First-principles data

Crystal  Symmetry  System  Theory  Result  measured
monoclinic TaNb3P4  C2, No. 5  -  DFT-PBE  enthalpy of formation -1.0 eV/atom  -
lonsdaleite germanium  -  under an applied pressure of 3 GPa  DFT-HSE06  calculated electronic band gap 0.4 eV  -
cubic copper  Fm-3m, No. 225  ε_biax = -1.5% in the (001) plane  DFT-r2SCAN  volume per atom 11 Å³/atom  unstrained Cu (Fm-3m): volume = 11.81 Å³/atom (diffraction)
tetragonal HfTi2C3  I4/mmm, No. 139  -  DFT (LDA)  enthalpy of formation -0.9 eV/atom  -